DFT results

Compound, Space group, Case, experiment, Theory, Remark, Result
HfO₈Si₂Sn, "I-4m2, No. 119", -, -, PBEsol, -, unit cell dimension a 6.541 Å; c-axis lattice parameter 6.005 Å; calculated density 6.222 g/cm^3; mean nearest-neighbour (NN) spacing 1.710 Å; minimum first-shell distance around Hf 2.094 Å; maximum distance from Hf to its first-shell neighbors 2.241 Å
intermetallic RuPt, "P-6m2, No. 187", -, -, PET-OMat-S (machine-learned potential), -, cell volume per atom 14.7 Å3/atom
ordered In₀.₇₅Al₀.₂₅Sb, "Cm, No. 8", (010) plane strained biaxially by +1%, -, PET-OMat-S+D3(BJ) (machine-learned potential), -, cell volume per atom 33.9 Å3/atom
ClGaInSb, "P3m1, No. 156", P = 1 GPa, -, LDA+SOC, -, density of states within about 0.2 eV of the Fermi energy 0.316 states/eV per atom
ZrTi7N4, Cm, -, -, PW91, -, cell volume per atom 13.0 Å3/atom
NbWS2Se2, P-6m2, -, -, LDA, -, density of states within about 0.2 eV of the Fermi energy 0.484 states/eV per atom
titanium platinum sulfide (TiPtS₄), "P2/m, No. 10", -, -, PBE+rVV10L, -, computed energy gap 0.42 eV
Pb2SnTiO6, Pmm2, -, -, PBEsol, -, cell volume per atom 14.3 Å3/atom
CCr₂MoN₃Ta, "P3m1, No. 156", -, -, PBE, -, enthalpy of formation -0.39 eV atom⁻¹
MnP-type NiSi, Pnma, +0.8% biaxial strain in the (001) plane, -, PET-OMat-S (machine-learned potential), doubtful: it relaxed to a cell whose proportions differ from the given one's by over 8%, strain energy 1.178 meV per atom; half-trace of the in-plane stress tensor (compression negative) 1.932 GPa
GeO₈Si₂Sn, "Imm2, No. 44", +1% uniaxial deformation along [010], -, HSE06@PBE, -, computed lowest direct bandgap 4.609 eV
Ta, "Im-3m, No. 229", -, -, LDA, -, density of states within about 0.2 eV of the Fermi energy 1.374 states/eV per atom; ⟨vF⟩ 5.872 10⁵ m/s
ordered Si₀.₅Ge₀.₂₅Sn₀.₂₅, "R3m, No. 160", "+2.4% strain along the [1-100] axis, no transverse cell relaxation", -, rSCAN, -, strain energy 5.806 meV per atom; uniaxial stress σ (positive in tension) 3.113 GPa
lanthanum ruthenium silicide (LaRu₃Si₂), "P6/mmm, No. 191", -, "LaRu3Si2 (phase not stated): band gap = 0 eV (a metal, no gap)", PBE+SOC, -, computed energy gap 0.00 eV
Ge₂N₄Si, "Cc, No. 9", (010) plane strained biaxially by -1.5%, -, PBEsol, -, half-trace of the in-plane stress tensor (compression negative) -6.975 GPa
intermetallic BaCa₂Bi₂, "P-3m1, No. 164", -, -, LDA, -, computed energy gap 1.00 eV
Ba₂O₅Sb₂, "P2₁/c, No. 14", (001) plane strained biaxially by +1%, -, PBE, -, average electron effective mass 0.56 m₀
Al5InN6, P31m, -, -, RPBE, -, enthalpy of formation -0.99 eV atom⁻¹
platinum lithium silicide (PtLiSi), "F-43m, No. 216", -, -, PBEsol, -, min. optical phonon freq. at Γ (imag. as negative) 263.7 cm-1
Zr4Co7Ge6, Im-3m, "+3% uniaxial strain along [001], other dimensions held", -, MACE-MPA-0 (machine-learned potential), -, strain energy 10.25 meV per atom; uniaxial stress σ (positive in tension) 7.293 GPa
MoSeTaTe₃, -, "2D slab, +0.5% in-plane uniaxial strain perpendicular to the shortest lattice vector", -, r2SCAN, doubtful, E_vac − EF 5.06 eV
ordered W₀.₇₅Mo₀.₂₅S₂, "Pmm2, No. 25", "-3.6% biaxial strain parallel to (010), zero out-of-plane strain", "W0.75Mo0.25S2 (alloy, P63/mmc): band gap = 2.27 eV (1 layer, 300 K, scanning tunnelling spectroscopy)", HSE06@PBE, -, computed energy gap 1.34 eV
lithium manganese cobalt arsenide (Li₂MnCoAs₂), "P-4m2, No. 115", (001) plane strained biaxially by +1.2%, -, revTPSS, doubtful, density of states within about 0.2 eV of the Fermi energy 0.479 states/eV per atom; spin polarisation in the vicinity of the Fermi level 19.30 %; highest spin magnetic moment among all atomic sites 2.899 Bohr magnetons
AgGaSSe, I212121, -, -, SevenNet-0 (machine-learned potential), -, enthalpy of formation -0.48 eV atom⁻¹